formula	symmetry	case	theory	remark	result	expt.
delta′-niobium nitride	#194	B_N defect, sublattice concentration 1/18	vdW-DF3-opt1	-	density of states within about 0.4 eV of the Fermi energy 0.269 states/eV per atom	-
Mg8ScPt6 (10-11)	#148	t_film = 12.3 Å	rMS-RPBEl	-	work function 3.55 eV	-
Y3Bi2S	#164	Fe_Bi defect, sublattice concentration 1/8	PBEsol+DMFT	-	max. long-lived d moment (PM state) 0.407 Bohr magnetons; largest instantaneous d-shell moment m_inst 1.776 Bohr magnetons	-
potassium hexafluorohafnate (K2HfF6)	#189	-	evGW@r2SCAN	-	calculated band gap 12.03 eV	-
PdNiGe	#129	Ga_Ni defect, sublattice concentration 1/8	PBEsol	-	substitution energy 1.93 eV	-
indium arsenate (InAsO4)	#141	-	PBEsol	-	Debye temperature ΘD from the average sound velocity 450.0 K	-
ordered Hf0.5Ti0.5S2 (001)	#4	t_film = 12.2 Å	HSE06	-	ionization energy 5.91 eV	-
Na2LiAu3	#194	Ag_Na defect, sublattice concentration 1/12	optB88-vdW	doubtful: it includes the strain energy of another functional's geometry	substitution energy 0.73 eV	-
Fe3Co3Ni (110)	#107	t_film = 3.5 Å	r2SCAN+rVV10	-	magnetization M 2.24 μB per atom	-
Ti4IrRh (101)	#123	t_film = 5.8 Å	r2SCAN+SOC	-	γ_surf 2.51 J/m2	-
Sn5Te6	C2/m	(110) surface, 18.6 Å film	r2SCAN+D3(BJ)-ATM	-	work function 4.70 eV	-
PdAuIn4 (101)	#123	t_film = 7.4 Å	r2SCAN	-	work function 4.17 eV	-
Fe8Si	#139	-	HSE06	-	calculated band gap 0.00 eV	-
K3InBr4 (100)	#139	t_film = 16.3 Å	HSE03	-	calculated band gap 3.14 eV	-
Bi3InTe6	Cmc21	(110) surface, 9.6 Å film	HISS	-	calculated minimum direct band gap 1.658 eV	-
GaAlB2As4	Amm2	Si substituting for Al, 1 in 4	HSE06	-	calculated highest occupied to lowest unoccupied eigenvalue gap 0.000 eV	-
W2Mo2S2Te5Se	#8	-	PET-OMat-S+D3(BJ) (machine-learned potential)	-	bulk elastic modulus 48 GPa	-
La4SnPbO10	#10	-	evGW0@r2SCAN	-	calculated band gap 2.56 eV	-
SrMgSe2	R-3m	-	HSE06	-	a 4.150 Å; lattice constant c 20.34 Å; ρ_calc 4.431 g cm⁻³; average nearest-neighbor distance ⟨dNN⟩ 2.876 Å; minimum atomic pair distance r_min 2.811 Å	-
strontium orthostannate (Sr2SnO4)	#55	V_Sr[0] defect, 28-atom host supercell	HSE06	-	calculated widest gap in the density of states around EF 2.652 eV; calculated highest occupied to lowest unoccupied eigenvalue gap 0.562 eV; total spin magnetic moment of the cell 2 Bohr magnetons; maximum spin magnetic moment on a single atom 0.610 Bohr magnetons	undoped Sr2SnO4 (Cmce): optical gap = 4.6 eV (roughly, at an unstated temperature, by optical absorption)
La3Zn2	I4/mmm	(101) surface, 11.0 Å film	PBEsol	-	γ_surf 1.05 J/m2	-
Ga4N3As	#31	V_Ga[0] defect (site 2 of 4), 32-atom supercell, referenced to the pure elements	HSE06	doubtful: it includes the strain energy of another functional's geometry	formation energy 5.12 eV	-
CoMoAs2 (10-10)	#194	t_film = 8.9 Å	PBEsol	-	work function 4.81 eV	-
Y2PdGa	#225	Pd_Ga[0] defect, 32-atom host supercell	HSE06	-	density of states within about 0.4 eV of the Fermi energy 0.463 states/eV per atom	-